Within HSE06, silver arsenate [R3c, #161] is found to have a calculated band gap E_g of 1.4 eV. When Ag3AsO4 (P-43n) is measured, the band gap is 1.55 eV (powder, diffuse reflectance).

Within r2SCAN, LaFeCoB₂ [I-4m2, #119] is found to have a formation enthalpy of -0.3 eV per atom.

NaAlSe₂ [I4/mcm, #140] was studied in r2SCAN+rVV10, where its elastic shear modulus equals 16 GPa and its elastic modulus (E) equals 42 GPa.

cubic cesium tin bromide [Pm-3m, #221] was studied in r2SCAN, where its volumetric mass density equals 4.13 g/cc and its crystal binding energy relative to isolated atoms equals 2.94 eV per atom.

Within r2SCAN+U, BaFe₃(PO₄)₃ [Imma, #74] is found to have a volumetric mass density of 4.12 g/cc and an energy relative to competing phases of -15 meV/atom.

Within r2SCAN, NbAl2 [Cmcm] is found to have a volumetric mass density of 4.99 g/cc, an energy relative to competing phases of 76 meV/atom, a crystal binding energy relative to isolated atoms of 4.92 eV per atom and a density of states at the Fermi level of 0.31 per eV per atom.

Sr₂SnWO₆ [P2₁/c, #14] was studied in r2SCAN+U, where its formation enthalpy equals -2.5 eV per atom.

Within r2SCAN, KZn₄As₃ [P4/mmm, #123] is found to have a bulk modulus B_0 of 38 GPa.